## fcc palladium
LDA results
volume: 14.1 Å³ per atom
experimental value: volume = 14.71 Å³/atom (diffraction)

## zinc-blende cadmium(II) telluride, +2.25% (111) biaxial strain, out-of-plane dimension fixed
PBEsol results
nearest-neighbor distance averaged over all atoms: 2.832 angstrom
minimum first-shell distance around Te: 2.832 angstrom
longest Te bond length in the first coordination shell: 2.848 angstrom